Simulation summary

KLiTe2 in P63/mmc, at 3 GPa | r2SCAN (remark: without LO-TO splitting) | highest-frequency Γ mode without LO–TO splitting 215 cm⁻¹
Fe₂CoNi in P4mm | PET-OMat-S (machine-learned potential) (remark: without LO-TO splitting) | highest-frequency Γ mode without LO–TO splitting 257 cm⁻¹
BiTe in Fm-3m, +0.5% (110) biaxial strain | PET-OMAD-S (machine-learned potential) (remark: without LO-TO splitting) | highest-frequency Γ mode without LO–TO splitting 110 cm⁻¹; vs expt.: BiTe (P-3m1): highest zone-centre phonon 128 cm⁻¹ (film, Raman at room temperature)
Zr₆PtZn in Pm-3 | SevenNet-0 (machine-learned potential) (remark: without LO-TO splitting) | highest-frequency Γ mode without LO–TO splitting 159 cm⁻¹
NdCoB₂ in Pmn2₁ | PET-OMat-S (machine-learned potential) (remark: without LO-TO splitting) | highest-frequency Γ mode without LO–TO splitting 1031 cm⁻¹
InOCl, 2D sheet, biaxial in-plane strain ε = -1.2% | PBE (remark: without LO-TO splitting) | highest-frequency Γ mode without LO–TO splitting 614 cm⁻¹
Ga₃SbAs₂ in P3m1 | PBEsol (remark: without LO-TO splitting) | highest-frequency Γ mode without LO–TO splitting 257 cm⁻¹
Li2MnCoP2 in P-4m2 | r2SCAN+rVV10 (remark: without LO-TO splitting) | highest-frequency Γ mode without LO–TO splitting 433 cm⁻¹
ordered Si₀.₆₂₅Ge₀.₃₇₅ in P-43m | GFN1-xTB (tight binding) (remark: without LO-TO splitting) | highest-frequency Γ mode without LO–TO splitting 412 cm⁻¹
Pb₂SnSe₃ in P-3m1, P = 2 GPa | PBE (remark: without LO-TO splitting) | highest-frequency Γ mode without LO–TO splitting 155 cm⁻¹
alpha-quartz SiO₂, -1% (0001) biaxial strain | PET-OMAD-S+D3(BJ) (machine-learned potential) (remark: without LO-TO splitting) | highest-frequency Γ mode without LO–TO splitting 1117 cm⁻¹; vs expt.: unstrained SiO2 (P3221): highest zone-centre phonon 1157 cm⁻¹ (1.5 K, infrared reflectivity fit)
ordered Hg₀.₅Zn₀.₅Se₀.₅Te₀.₅ in R3m, +2.4% (0001) biaxial strain | PBEsol+D3(BJ) (remark: without LO-TO splitting) | highest-frequency Γ mode without LO–TO splitting 214 cm⁻¹
TaSi₇C₄Ge₄ in P3m1 | SevenNet-l3i5 (machine-learned potential) (remark: without LO-TO splitting) | highest-frequency Γ mode without LO–TO splitting 836 cm⁻¹
TiSiO₄ in P2 | r2SCAN+D3(BJ) (remark: without LO-TO splitting) | highest-frequency Γ mode without LO–TO splitting 1116 cm⁻¹
ordered W₀.₅Mo₀.₅ in Cmmm, +3% (010) biaxial strain | EAM (force field) (remark: without LO-TO splitting) | highest-frequency Γ mode without LO–TO splitting 245 cm⁻¹
Fe₃Al in Fm-3m, P = 2.5 GPa | r2SCAN (remark: doubtful; without LO-TO splitting) | highest-frequency Γ mode without LO–TO splitting 365 cm⁻¹
WGeSi in I4mm, +0.75% (001) biaxial strain | PBE (remark: without LO-TO splitting) | highest-frequency Γ mode without LO–TO splitting 357 cm⁻¹
ScTaO₄ in Cmc2₁ | MACE-MPA-0 (machine-learned potential) (remark: without LO-TO splitting) | highest-frequency Γ mode without LO–TO splitting 956 cm⁻¹
BaPbNb₂O₆ in P4/mmm | MACE-MPA-0 (machine-learned potential) (remark: without LO-TO splitting) | highest-frequency Γ mode without LO–TO splitting 441 cm⁻¹
NbSe₂F in P2₁2₁2₁ | SevenNet-l3i5 (machine-learned potential) (remark: without LO-TO splitting) | highest-frequency Γ mode without LO–TO splitting 617 cm⁻¹
Be₂CuZnAl₂ in Pm | PET-OMat-S (machine-learned potential) (remark: without LO-TO splitting) | highest-frequency Γ mode without LO–TO splitting 588 cm⁻¹
In₂AlSb₃ in I-4m2, +0.5% (001) biaxial strain | PET-OMat-S (machine-learned potential) (remark: without LO-TO splitting) | highest-frequency Γ mode without LO–TO splitting 290 cm⁻¹
KBaI3 in R-3 | WC (remark: without LO-TO splitting) | highest-frequency Γ mode without LO–TO splitting 110 cm⁻¹
Ti₂CSn MAX phase, +1.6% (0001) biaxial strain | PET-MAD-S 1.6 (machine-learned potential) (remark: without LO-TO splitting) | highest-frequency Γ mode without LO–TO splitting 550 cm⁻¹
Cs₂SnI₆ double perovskite, uniaxially strained by +2% along [001], zero transverse strain | PET-OMAD-S+D3(BJ) (machine-learned potential) (remark: without LO-TO splitting) | highest-frequency Γ mode without LO–TO splitting 165 cm⁻¹
Sn₄CSi₃ in Pmm2 | PET-OMat-S (machine-learned potential) (remark: without LO-TO splitting) | highest-frequency Γ mode without LO–TO splitting 441 cm⁻¹
KNa₂SbBr₆ in P4/m | PBE (remark: without LO-TO splitting) | highest-frequency Γ mode without LO–TO splitting 256 cm⁻¹
ordered Sn₀.₀₆₂₅Ge₀.₀₆₂₅Si₀.₈₇₅ in P-42m | PBEsol (remark: without LO-TO splitting) | highest-frequency Γ mode without LO–TO splitting 492 cm⁻¹
Na₃Fe₃PtO₈ in R-3m | PET-OMat-S (machine-learned potential) (remark: not the ground state; without LO-TO splitting) | highest-frequency Γ mode without LO–TO splitting 547 cm⁻¹
In₇P₅As₂ in Imm2, Imm2 ordered phase, 29% dissimilar pairs | PET-OMat-S (machine-learned potential) (remark: without LO-TO splitting) | highest-frequency Γ mode without LO–TO splitting 316 cm⁻¹
Ba2ZrTiO6 in P4/mmm | SevenNet-0 (machine-learned potential) (remark: without LO-TO splitting) | highest-frequency Γ mode without LO–TO splitting 672 cm⁻¹
alpha-Ti in P63/mmc, -1.6% biaxial strain in the (0001) plane | vdW-DF-C09 (remark: without LO-TO splitting) | highest-frequency Γ mode without LO–TO splitting 201 cm⁻¹